Calculated properties

zinc selenide by GGA-PBEsol -> bulk modulus 66 GPa [experiment: bulk modulus 61.8 GPa]
MgCN2 (R-3m) by GGA-PBEsol -> bulk modulus 102 GPa
w-boron nitride, pressurized to 8 GPa by GGA-PBEsol -> bulk modulus 416 GPa [experiment: BN (wurtzite, P63mc) at ambient pressure: bulk modulus 375 GPa]
cubic HfCu2Al (Fm-3m, No. 225), using the TiCu2Al cell parameters by LDA -> bulk modulus 237 GPa
2H-AgInO2 (P63/mmc) by PET-OMAD-S (machine-learned potential) -> bulk modulus 120 GPa
cubic gold diantimonide (Pa-3, No. 205), pressurized to 2 GPa by GGA-PBEsol -> bulk modulus 98 GPa
CsCl-type cesium bromide (Pm-3m, No. 221), pressurized to 8 GPa by PET-OMAD-S (machine-learned potential) -> bulk modulus 52 GPa [experiment: CsBr (Pm-3m) at ambient pressure: bulk modulus 15.9 GPa (single crystal, 293 K, from single-crystal elastic constants)]
tetragonal lithium cyanamide (I4/mmm, No. 139), +1.5% (001) biaxial strain by GGA-PBEsol -> bulk modulus 48 GPa
ScAuAl (P63mc) by GGA-PBEsol -> bulk modulus 106 GPa
monoclinic HfO2 (P21/c) by PET-OMAD-S (machine-learned potential) -> bulk modulus 193 GPa [experiment: bulk modulus 195 GPa (X-ray diffraction under pressure)]
B2 PdCu (Pm-3m, No. 221) by optB86b-vdW -> bulk modulus 170 GPa
orthorhombic Zr3HfN4 (Cmmm, No. 65) by PET-OMat-S (machine-learned potential) -> bulk modulus 239 GPa
aluminum nitride by GGA-PBEsol -> bulk modulus 202 GPa [experiment: bulk modulus 200 GPa]
W5Ti3 (R32) by GGA-PBEsol -> bulk modulus 232 GPa
RbK3I4 (Pm-3m) by GGA-PBEsol -> bulk modulus 12 GPa
cubic Ba4TeSe3 (Pm-3m, No. 221) by PET-OMAD-S (machine-learned potential) -> bulk modulus 36 GPa
cubic Y4P3S (Pm-3m, No. 221) by LDA -> bulk modulus 102 GPa
rhombohedral GaScN2 (R-3m, No. 166), using the GaAlN2 cell parameters by PET-MAD-S 1.6 (machine-learned potential) -> bulk modulus 438 GPa
cubic LuAg (Pm-3m, No. 221) by PET-MAD-S 1.6 (machine-learned potential) -> bulk modulus 76 GPa
monoclinic CuAl (P2/m, No. 10) by GGA-PBEsol -> bulk modulus 121 GPa
rhombohedral ScInN2 (R-3m, No. 166) by PET-OMat-S (machine-learned potential) -> bulk modulus 178 GPa
cubic NaZn3 (Pm-3m, No. 221) by PET-OMAD-S (machine-learned potential) -> bulk modulus 33 GPa
gold by PET-OMAD-S (machine-learned potential) -> bulk modulus 161 GPa [experiment: bulk modulus 173.2 GPa (300 K)]
NiAs-type SnCu (P63/mmc) by PET-MAD-S 1.6 (machine-learned potential) -> bulk modulus 76 GPa
tetragonal HfRhCoAl (P4mm, No. 99) by MACE-MPA-0 (machine-learned potential) -> bulk modulus 182 GPa
bcc potassium by GGA-PBEsol -> bulk modulus 4 GPa [experiment: bulk modulus 3.33 GPa (cubic, 298 K)]
monoclinic Cd4TeSe3 (Cm, No. 8) by GGA-PBEsol -> bulk modulus 49 GPa
hexagonal niobium phosphide (P-6m2, No. 187) by PET-OMAD-S (machine-learned potential) -> bulk modulus 176 GPa [experiment: NbP (I41md): bulk modulus 207 GPa (synchrotron XRD in a diamond anvil cell)]
zinc-blende GaP (F-43m) by PET-OMAD-S (machine-learned potential) -> bulk modulus 78 GPa [experiment: bulk modulus 89 GPa (cubic)]
orthorhombic BaSrAl8 (Cmmm, No. 65) by PET-OMAD-S (machine-learned potential) -> bulk modulus 51 GPa
B2 MgAg (Pm-3m, No. 221) by GGA-PBEsol -> bulk modulus 73 GPa [experiment: bulk modulus 66.2 GPa (beta', single crystal, 250 K, from single-crystal elastic constants)]
4H-silver by GGA-PBEsol -> bulk modulus 121 GPa [experiment: Ag (fcc, Fm-3m): bulk modulus 100.7 GPa]